DFT results

Calculations on Sr₂Pa₂O₇ (Fd3̄m) with r2SCAN+rVV10 yield a ΔH_f of -3.69 eV/atom.
Calculations on La₁₀Bi₈O₂₇ (P1) with DFT (r2SCAN) yield a compression modulus of 62 GPa.
Calculations on NaB₃C₂N₂ (P6̄) with DFT (r2SCAN) yield a ρ of 1.97 g/cm³, an energy above the convex hull of competing phases of 23 meV per atom and an energy of cohesion of 6.32 eV/atom.
Calculations on Ni₃PtN (Pm3̄m) with DFT (r2SCAN) yield a ΔH_f of -0.03 eV/atom.
With r2SCAN, from the Fermi surface, we obtain for Fe5Al8 (I-43m) a directionally averaged Drude plasma energy of 1.05 eV.
Calculations on Y₆AlGe₂S₁₄ (P3) with hybrid DFT (HSE06) yield a computed E_g^SOC of 1.93 eV.
Calculations on Zr₇N₈ (Fm3̄m) with DFT-PBEsol yield a computed band gap E_g of 0.00 eV.
With DFT (r2SCAN), we obtain for the (010) surface of RbCuAu₄ (Cmmm) a surface formation energy of 0.75 J m⁻².
Calculations on Cs₈Zn₈Mo₁₂O₄₇(O₂) (P1) with hybrid DFT (HSE06) yield a computed smallest direct gap of 4.84 eV and a computed E_g^SOC of 4.84 eV.
With DFT (r2SCAN), we obtain for K₈Na₃GaAl₄F₂₄ (Pm3̄m) a cell volume per atom of 13.8 Å³ per atom.
Calculations on AcSi₂ (P6/mmm) with r2SCAN+rVV10 yield a compression modulus of 76 GPa.
Calculations on NaHoP₄O₁₂ (P2₁/c) with DFT (r2SCAN) yield a compression modulus of 57 GPa.
With DFT (r2SCAN), we obtain for Mo₂Si (I4/mcm) a compression modulus of 260 GPa.
With r2SCANh, we obtain for Mg₇Be₈InS₁₆ (P1) a ΔH_f of -1.31 eV/atom.
With r2SCAN+rVV10, we obtain for 2H-niobium disulfide (P6₃/mmc) a ΔH_f of -1.23 eV/atom. In the lab, NbS2 (phase not stated) shows a formation enthalpy of -356 kJ/mol, or -1.23 eV/atom (298.15 K).
With r2SCANh, we obtain for Al₈C₃N₄ (Cm) a cell volume per atom of 10.8 Å³ per atom. In experiments on Al8C3N4 (R-3m), the volume is 10.93 Å³/atom (diffraction).